Simulation summary

When Ba₂BiNbO₆ (I4/m, no. 87) is calculated with DD-r2SCANH, the calculated direct band gap is 3.700 eV. Experimentally, Ba2BiNbO6 (double perovskite, R-3) has a smallest direct gap of 3.24 eV (film, UV-vis transmission and reflection). We ran AK13 on MgCd3Zn2Se6 (Cm) (-0.5% biaxial strain in the (001) plane) and found that its calculated direct band gap is 2.445 eV. When CdAl₄SbAs₃Se (Pm, no. 6) (+0.75% (100) biaxial strain) is calculated with hybrid DFT (HSE06), the calculated direct band gap is 1.554 eV, the hole conductivity effective mass (directional harmonic mean) is 0.302 mₑ, the E_strained − E_unstrained is 1.139 meV atom⁻¹ and the mean in-plane stress σ∥ (positive = tensile) is 1.032 GPa. We ran TPSS on copper(I) cyanide (P6mm, no. 183) (+2.4% (11-20) biaxial strain) and found that its calculated direct band gap is 1.750 eV. We ran DD-r2SCANH on Mg2Cd3SSe4 (Imm2) and found that its calculated direct band gap is 2.825 eV. We ran optB88-vdW on LiH (P63/mmc) and found that its calculated direct band gap is 3.575 eV. When InGa₂Al₄N₇ (R3m, no. 160) is calculated with hybrid DFT (HSE06), the calculated direct band gap is 2.494 eV. We ran HSE06+D3 on α-krypton difluoride (I4/mmm, no. 139) (under 4 GPa pressure) and found that its calculated direct band gap is 5.355 eV. When carbon dioxide-III (uniaxial [100] strain of +1.2%) is calculated with GLLB-SC, the calculated direct band gap is 11.62 eV. When InGa₃Al₄Sb₈ (R3m, no. 160) is calculated with hybrid DFT (HSE06), the calculated direct band gap is 0.908 eV. When NaCaTlGe (F-43m, no. 216) is calculated with hybrid DFT (HSE06) (remark: doubtful: the gap is so narrow that the bands may be crossed or inverted), the calculated direct band gap is 0.165 eV. When lead metastannate (R-3, no. 148) (cell parameters taken from CaSnO₃) is calculated with DFT-LDA, the calculated direct band gap is 2.000 eV. Experimentally, unstrained PbSnO3 (Fd-3m) has a band gap of 2.8 eV (powder, UV-vis diffuse reflectance).